Computed values

[r2SCAN] rutile HfO2 (P4_2/mnm, No. 136), non-spin-polarized: calculated energy band gap = 4.53 eV; vs observed: HfO2 (monoclinic, P21/c): band gap 5.31 eV (powder, 300 K, diffuse reflectance)
[HSE06] Cs2GeO2 (P-1, No. 2): calculated smallest direct gap = 2.60 eV